Calculated properties

rigid-ion Morse (force field) predicts that trigonal ordered Mg0.2Zn0.8O in P3m1 (+3% strain along the [1-100] axis, no transverse cell relaxation) has an energy relative to the unstrained cell of 6.517 meV/atom and a uniaxial stress, positive in tension of 5.861 GPa.

HSE06 predicts that Cs2AgAlF6 in Fm-3m has a calculated smallest direct gap of 5.647 eV.

PBE predicts that HfTaSi4 in F222 has a longest distance from Si to its first shell of neighbours of 3.310 Å.

PET-MAD-S 1.6+D3(BJ) (machine-learned potential) gives orthorhombic ordered BaZr0.5Ti0.5O3 in Amm2 (-1% equibiaxial strain in (100)) an energy relative to the unstrained cell of 2.317 meV/atom and a mean in-plane stress, positive in tension of -2.702 GPa.

r²SCAN gives trigonal ordered Ge0.5Sn0.5Ta2C2 in P3m1 a calculated band gap of 0.0 eV.

LDA gives LiAg2H6 in P321 (+3% biaxial strain in the (10-10) plane) a volume of 9 Å³ per atom.

r²SCAN+D3(BJ) gives trigonal ordered GaP0.5As0.5 in P3m1 a formation energy of -0.5 eV per atom.

PET-OMAD-S (machine-learned potential) predicts that Cs4AgInH8 in Cmmm has a lowest optical phonon at the zone centre (negative if imaginary) of -310.8 cm⁻¹.

rSCAN gives tetragonal ordered Sc0.5Al0.5N in P4/mmm (+2% equibiaxial strain in (001)) a calculated smallest direct gap of 1.216 eV.

HSEsol predicts that monoclinic CaCdCl4 in C2/m has a calculated band gap of 5.1 eV.

WC predicts that TiO2 in Pnma (remark: doubtful: it includes the strain energy of another functional's geometry) has an energy relative to the rutile structure of 36.86 meV/atom.

PET-MAD-S 1.6 (machine-learned potential) gives V2O3 in R-3m a volume of 18 Å³ per atom. Measurements on V2O3 (R-3c) find a volume of 9.88 Å³/atom (diffraction).

PBEsol gives monoclinic GaAlO3 in C2/m (+3.6% shear strain between [001] and [010]) a hole mass (harmonic mean over directions) of 4.180 m_e, an energy relative to the unstrained cell of 2.259 meV/atom and a shear stress of 2.023 GPa.

LDA gives trigonal Ba3SrTa2O9 in P-3m1 (-4.5% equibiaxial strain in (0001)) a volume of 14 Å³ per atom. As measured, unstrained Ba3SrTa2O9 (P63/mmc) has a volume of 16.34 Å³/atom (diffraction).

r²SCAN predicts that Al2GeGa5 in P3m1 has a formation energy of 0.2 eV per atom.

r²SCAN gives Ba3Ti2SnO9 in Cmmm (+2.4% uniaxial strain along [100], other dimensions held) a mean distance to the nearest neighbour of 2.167 Å, a shortest distance from Ba to its first shell of neighbours of 2.772 Å and a longest distance from Ba to its first shell of neighbours of 2.923 Å.

PBEsol gives monoclinic ordered Ge0.4Si0.6 in C2/m a volume of 21 Å³ per atom.

PBE predicts that trigonal ordered HgSe0.25Te0.75 in P3m1 (remark: doubtful) has a volume of 35 Å³ per atom.

revPBE predicts that cubic TaFe2 in Fd-3m has a magnetic moment of 0.9 μB per atom.

PET-OMat-S (machine-learned potential) gives rhombohedral Li2SnWTe6 in R3 a formation energy of -0.2 eV per atom.

PBE predicts that hexagonal VMoN2 in P-6m2 has a density of states within about 0.2 eV of the Fermi level of 0.479 states/eV per atom and a mean Fermi velocity of 4.206 10⁵ m/s.

rigid-ion Morse (force field) predicts that rhombohedral Al2O3 in R-3 (-3% equibiaxial strain in (0001)) has a volume of 8 Å³ per atom. As measured, unstrained Al2O3 (R-3c) has a volume of 8.53 Å³/atom (diffraction).

PET-MAD-S 1.6+D3(BJ) (machine-learned potential) predicts that cubic SrSnO3 in Pm-3m (P = 10 GPa) has a volume of 13 Å³ per atom. In the lab, SrSnO3 (Pnma) at ambient pressure shows a volume of 13.13 Å³/atom (diffraction).

PBE predicts that NaInSe2 in R-3m has a calculated band gap of 1.1 eV.

r²SCAN predicts that trigonal ordered Ga0.5Al0.5N in P3m1 ((0001) in-plane biaxial strain of +2%, no out-of-plane cell relaxation) has an energy relative to the unstrained cell of 13.23 meV/atom and a mean in-plane stress, positive in tension of 9.460 GPa.

HSE06@PBE gives trigonal MgGeSe2 in P3m1 a calculated band gap of 0.6 eV.

PBE predicts that monoclinic Se in C2/m (P = 4.5 GPa) (remark: doubtful) has a density of states within about 0.2 eV of the Fermi level of 0.164 states/eV per atom.

LDA gives W2SeTe3 in P-6m2 (P3m1 order with 15% unlike pairs) a calculated band gap of 0.4 eV.

SevenNet-l3i5 (machine-learned potential) predicts that zinc-blende SiGe in F-43m has a shear modulus (Hill average) of 39.86 GPa, a Young's modulus (Hill average) of 102.4 GPa, an energy relative to the Pmm2 structure of 18.30 meV/atom, a Poisson's ratio (Hill average) of 0.284, a Vickers hardness (empirical estimate) of 6.019 GPa and a longitudinal speed of sound in a polycrystal of 5.881 km/s.

HSE06@PBE gives zinc-blende SnC (under uniaxial strain of +0.8% in the [110] direction) a calculated smallest direct gap of 1.478 eV.

LAK gives orthorhombic Au4In7Sb in Amm2 (P = 2 GPa) a density of states within about 0.4 eV of the Fermi level of 0.319 states/eV per atom.

LAK gives RuNiAl2 in P4/mmm a density of states at the Fermi level of 0.352 states/eV per atom and a mean Fermi velocity of 5.199 10⁵ m/s.